DFT results

[PBEsol] YPtZnAl2 (space group I4mm): basal-plane ρλ = 10.47 10⁻¹⁶ Ω m², ρ0λ along c = 14.47 10⁻¹⁶ Ω m², isotropic Poisson ratio (VRH) = 0.338, longitudinal wave speed cL in a polycrystal = 4.628 km s⁻¹, aggregate shear-wave velocity VS = 2.290 km s⁻¹, Debye temperature ΘD from the average sound velocity = 291.2 K
[SOGGA11] ordered Zn0.5Hg0.5Se (space group #8): atomic volume = 28.1 A^3/atom
[r²SCAN] Li2MgBr2Cl2 (space group Cmmm) (remark: doubtful): harmonic average of the effective mass of holes over crystal directions = 0.934 mₑ
[HSE06] YScIn2N4 (space group P4mm), +2% biaxial strain in the (001) plane, other dimensions held: calculated minimum vertical band gap = 1.766 eV, strain energy = 12.19 meV per atom, average in-plane stress (tensile positive) = 7.226 GPa
[HSE06] PdNi2Ga (space group #123), +0.8% biaxial strain in the (110) plane (remark: doubtful: it relaxed to a cell whose proportions differ from the given one's by over 8%): lowest zone-centre optic mode frequency (negative when imaginary) = 105.7 cm⁻¹
[r2SCAN+D4] LuAu2GaS4 (space group #82): lowest zone-centre optic mode frequency (negative when imaginary) = -42.59 cm⁻¹
[MACE-MPA-0+D3(BJ) (machine-learned potential)] InGa5Bi6 (space group P3m1): VRH shear modulus G = 15.78 GPa, E_VRH = 42.79 GPa, c11 = 75.62 GPa, c12 = 38.43 GPa, c13 = 34.48 GPa, c33 = 79.15 GPa
[MS-B86bl] CaAgAsO4 (space group #63) (remark: doubtful: it includes the strain energy of another functional's geometry): ΔEf = -1.54 eV/atom
[r²SCAN] In2ZrF6 (space group C2/m), +1% uniaxial strain along [100] (remark: without LO-TO splitting): highest phonon wavenumber at q = 0 (without LO–TO splitting) = 578 cm⁻¹
[PBEsol+U] ZnHfO3 (space group #161): calculated band gap = 3.87 eV
[r²SCAN] Mg3MoP4 (space group #31), -0.5% uniaxial strain along [100]: atomic volume = 23.7 A^3/atom
[PBEsol] AgLaCu (space group #129) (remark: without LO-TO splitting): highest phonon wavenumber at q = 0 (without LO–TO splitting) = 151 cm⁻¹
[TPSS] CsCl-type RhAl: D(E) averaged from about 0.2 eV below to about 0.2 eV above EF = 0.278 states/eV per atom, mean magnitude of the group velocity on the Fermi surface = 5.051 10⁵ m/s
[r²SCAN] ordered Zn0.2Cd0.8S0.2Se0.2Te0.6 (space group #8) (remark: doubtful): harmonic average of the effective mass of holes over crystal directions = 0.235 mₑ
[HSE06+D3(BJ)] CdGa2Te4 (space group R-3m) (remark: doubtful): calculated minimum vertical band gap = 0.423 eV
[PBEsol+U] BeCdZn2Se4 (space group #160): harmonic average of the effective mass of holes over crystal directions = 0.371 mₑ
[HSE06] wurtzite GaN, +2.4% uniaxial strain along [11-20]: calculated minimum vertical band gap = 3.101 eV, strain energy = 6.210 meV per atom, axial stress under uniaxial loading (tensile positive) = 7.138 GPa [measured: unstrained GaN (wurtzite, P63mc): band gap 3.42 eV (300 K)]
[PBEsol] rutile VO2 (space group P42/mnm): atomic volume = 9.6 A^3/atom [measured: volume 9.77 Å³/atom (diffraction)]
[HISS] ordered Ga0.8Al0.2As (space group #82): calculated minimum vertical band gap = 2.177 eV, harmonic average of the effective mass of holes over crystal directions = 0.179 mₑ, VRH shear modulus G = 51.78 GPa, E_VRH = 127.8 GPa, isotropic Poisson ratio (VRH) = 0.234, Vickers hardness predicted by an empirical model = 7.819 GPa [measured: Ga0.8Al0.2As (alloy, F-43m): band gap 1.76 eV (film, low temperature, -400 mV bias, photocurrent onset)]
[RPA@r2SCAN] NaSrP (space group #216): ΔEf = -0.95 eV/atom
[PBEsol] ZrIrCoAl (space group #216), -1.2% biaxial strain in the (001) plane (remark: without LO-TO splitting): highest phonon wavenumber at q = 0 (without LO–TO splitting) = 299 cm⁻¹
[r2SCAN+SOC] Mg2ZrRh4Ge (space group P4/mmm): ΔEf = -0.75 eV/atom
[HISS] CuYGe (space group #186): lowest zone-centre optic mode frequency (negative when imaginary) = 47.08 cm⁻¹
[r2SCAN+rVV10] Hf2InC (space group #160): atomic volume = 17.4 A^3/atom
[HSE06] Cu6In2N (space group #225): lowest zone-centre optic mode frequency (negative when imaginary) = 51.85 cm⁻¹
[PBEsol] Au2Cu (space group #2): D(E) averaged from about 0.4 eV below to about 0.4 eV above EF = 0.285 states/eV per atom
[rSCAN] VCoGe (space group #194), -0.8% biaxial strain in the (0001) plane (remark: doubtful: the average over energy may be far from the value at the Fermi level itself, and can even change the other way): D(E) averaged from about 0.2 eV below to about 0.2 eV above EF = 0.981 states/eV per atom
[MACE-MPA-0+D3(BJ) (machine-learned potential)] LiZnBO3 (space group #2): ΔEf = -2.23 eV/atom
[r2SCAN+SOC] ordered InAs0.25P0.25Sb0.5 (space group #8), +1.2% shear strain between [010] and [100] (remark: doubtful: the gap is so narrow that the bands may be crossed or inverted): calculated band gap = 0.03 eV
[MACE-MPA-0 (machine-learned potential)] Cu3VS3Se (space group R3m): c44 = 30.09 GPa, isotropic Poisson ratio (VRH) = 0.238, longitudinal wave speed cL in a polycrystal = 4.248 km s⁻¹, aggregate shear-wave velocity VS = 2.492 km s⁻¹, Debye temperature ΘD from the average sound velocity = 299.9 K
[HSE06] Ca3SnSe4 (space group P4/mmm), at 0.5 GPa: atomic volume = 26.4 A^3/atom
[HSE06] ordered Mo0.5W1.5N (space group #25): atomic volume = 11.9 A^3/atom